DFT results

compound & space group & system & theory & mean atomic volume [Å3/atom] & experiment \\
\hline
SrMg5 & P6/mmm & - & r2SCAN & 27.7 & - \\
Sn2Al10O19 & Cmc21, No. 36 & - & HSE06 & 11.7 & - \\
BiPrCaBaO6 & P-1, No. 2 & - & r²SCAN+rVV10 & 15.7 & - \\
PtBa4 & P2/m, No. 10 & - & r²SCAN+rVV10 & 52.4 & - \\
Nb4AgS8 & R3m, No. 160 & - & r²SCAN+rVV10 & 19.1 & - \\
ordered Cd0.75Zn0.25O & Pmn21, No. 31 & - & HSEsol & 14.6 & - \\
In6Ba4O13 & Iba2, No. 45 & - & r²SCAN+rVV10 & 15.6 & volume 15.51 Å³/atom (diffraction) \\
K6OI4 & R-3c & - & r2SCAN & 38.6 & - \\
Mo2V2O11 & Pnma, No. 62 & - & r²SCAN+U & 15.1 & - \\
InV3O9 & P21/m & - & HSE06 & 10.3 & - \\
PtGe2Si21O48 & C2, No. 5 & spin-paired calculation & r2SCAN & 12.8 & - \\
Ga3CuPr2 & P3m1, No. 156 & - & r2SCAN & 22.2 & - \\
MnCu3Si8P12 & P1 & - & r2SCAN & 18.1 & - \\
Sn8Cd7TaSb8As8 & P1, No. 1 & - & r²SCAN+rVV10 & 31.0 & - \\
Nb4ZnSi & P4/mcc & - & r2SCAN & 16.5 & - \\
Mg2InN & P63/mmc & - & r2SCAN & 16.9 & - \\
ordered CuInTe1.5S0.5 & C2, No. 5 & - & HSE06+D3 & 26.6 & - \\
Bi2Ba & Cmcm, No. 63 & - & r²SCAN+rVV10 & 36.7 & - \\
γ-titanium monoaluminide & - & - & r²SCAN+rVV10 & 16.0 & - \\
Co2BiO6 & P-31m, No. 162 & - & r²SCAN+rVV10 & 10.3 & - \\
ZrGe2 (zirconium digermanide) & Cmcm, No. 63 & - & r²SCAN+rVV10 & 18.1 & volume 17.78 Å³/atom (diffraction) \\
Mo7CoCu16O32 & P1, No. 1 & - & r2SCAN & 12.8 & - \\
Mg2TeO5 & C2/c, No. 15 & - & r2SCAN & 11.0 & - \\
ZnRu5V4 & P4/mmm, No. 123 & - & r2SCAN & 13.4 & - \\